Computed values

formula, symmetry, observed, method, ΔEf [eV/atom]
C40 CrSi2, -, formation enthalpy = -23 kcal/mol (298 K), HSE06, -0.06
wurtzite BeO, -, "formation enthalpy = -145.4 kcal/mol (α, 298 K)", r2SCAN0, -3.04
LaCuOTe, P4/nmm, -, HSE06, -2.08
chalcopyrite CuGaTe2, -, formation enthalpy = -168.2 kJ/mol, vdW-DF3-opt2, -0.24
rock-salt EuSe, -, "formation enthalpy = -392.4 kJ/mol (rock-salt, 298 K)", LDA, -2.13
Rb2Zn3(SeO3)4, P2_1/c, -, vdW-DF2, -1.34
hexagonal Laves phase NbFe2, -, "formation enthalpy = -40.8 kJ/mol, or -0.141 eV/atom (C14 Laves (MgZn2 type), drop solution calorimetry)", rVV10, -0.17
bismoclite (BiOCl), -, formation enthalpy = -371 kJ/mol (298 K), LAK, -1.46
intermetallic PrPt2, Fd-3m, -, vdW-DF-cx, -1.04
intermetallic Rh2TiSn, I4/mmm, -, LDA, -0.76
antifluorite Li2S, -, formation enthalpy = -441.4 kJ/mol (298.15 K), r2SCAN+rVV10, -1.51
ferberite (FeWO4), -, "formation enthalpy = -1155 kJ/mol (powder, 298.15 K)", r2SCAN0, -2.19
K2Ce(PO4)2, I4_1/amd, -, vdW-DF3-opt2, -2.70
holmium iron oxide (HoFeO3), Pnma, formation enthalpy = -1389 kJ/mol (compiled experimental thermochemistry), PBE0, -2.80
β-FeB, Pnma, formation enthalpy = -71.13 kJ/mol (298 K), r2SCAN+D4, -0.28
lead oxide (Pb2O3), P2_1/c, formation enthalpy = -491.7 kJ/mol (298 K), PBE, -0.93
CsCl-type ScAu, -, formation enthalpy = -152 kJ/mol, revTPSS, -0.77
beta-MgMoO4, -, formation enthalpy = -329.9 kcal/mol (298 K), PBE, -2.32
Ba3GeS5, Pnma, -, PBE, -1.61
Mg3Al2Si3O12 garnet, -, "formation enthalpy = -6282.1 kJ/mol (pyrope, 298 K)", PBE0, -2.98
intermetallic Zr2Ag, I4/mmm, -, BLYP, -0.13
hexagonal Laves phase CaMg2, -, "formation enthalpy = -40.2 kJ/mol (Laves phase, 298 K, Sn solution calorimetry)", optB88-vdW, -0.15
B2 TlCl, -, formation enthalpy = -204.1 kJ/mol (298 K), r²SCAN, -1.17
β-LiAl, Fd-3m, "formation enthalpy = -48.6 kJ/mol, or -0.252 eV/atom (experimental value quoted from Barin's thermochemical tables)", PBEsol, -0.17
Pd2ZrGa, Fm-3m, -, r²SCAN, -0.74
shandite Co3Sn2S2, -, -, RPBE, -0.26
Hf2SnC MAX phase, -, -, "HSE06, corrected for spin-orbit coupling", -0.84
barium nickel tungsten oxide (Ba2NiWO6), Fm-3m, -, MS2, -2.47
cesium terbium cadmium selenide (CsTbCdSe3), Cmcm, -, rev-vdW-DF2, -1.39
scheelite LiYF4, -, -, HSE06, -3.94
B20 PtAl, -, formation enthalpy = -47.95 kcal/mol (298 K), r2SCAN+D3, -1.12
ThCr2Si2-type LaPd2As2, -, -, AM05, -0.95